DFT results

[LDA] tetragonal zinc tin antimonide in #122, +3.6% (001) biaxial strain: cell volume per atom = 31.1 Å3/atom
[PET-OMAD-S (machine-learned potential)] Au in R-3m: cell volume per atom = 16.9 Å3/atom; vs experiment: Au (Fm-3m): volume = 16.96 Å³/atom (diffraction)
[PBEsol] rhombohedral Si3C in #160, P = 7.5 GPa: cell volume per atom = 13.4 Å3/atom
[HISS] tetragonal BaSe2S in #113, uniaxial strain ε = -3% along [100]: cell volume per atom = 27.6 Å3/atom
[r2SCAN] rhombohedral Pb3MgS4 in #166: cell volume per atom = 24.4 Å3/atom
[MACE-MPA-0 (machine-learned potential)] monoclinic InGaAlSb2As in #9: cell volume per atom = 29.4 Å3/atom
[HSE06] trigonal Ni2Ga2Sn in #164, -3% (0001) biaxial strain: cell volume per atom = 14.6 Å3/atom
[SevenNet-0 (machine-learned potential)] tetragonal YLuV2O8 in #82: cell volume per atom = 11.9 Å3/atom
[r2SCAN] tetragonal SrCuSn2Si in #107: cell volume per atom = 23.0 Å3/atom
[LDA] tetragonal ordered Hf0.5Ti0.5Sn in #123: cell volume per atom = 19.7 Å3/atom
[r2SCAN-L] TaB2 in P63/mmc: cell volume per atom = 9.8 Å3/atom; vs experiment: TaB2 (P6/mmm): volume = 8.98 Å³/atom (diffraction)
[optB86b-vdW] hexagonal VPtNi in #187: cell volume per atom = 13.0 Å3/atom
[optB88-vdW] trigonal WTiSiC3 in #156: cell volume per atom = 12.3 Å3/atom
[LDA] cubic PdSn2 in #225, uniaxial strain ε = +3% along [001]: cell volume per atom = 22.0 Å3/atom; vs experiment: unstrained PdSn2 (I41/acd): volume = 21.37 Å³/atom (diffraction)
[HSE06] trigonal Mg2EuAs2 in #164, -0.5% (0001) biaxial strain: cell volume per atom = 24.5 Å3/atom
[HSE06] monoclinic Ba4FeCuO6 in #12: cell volume per atom = 17.5 Å3/atom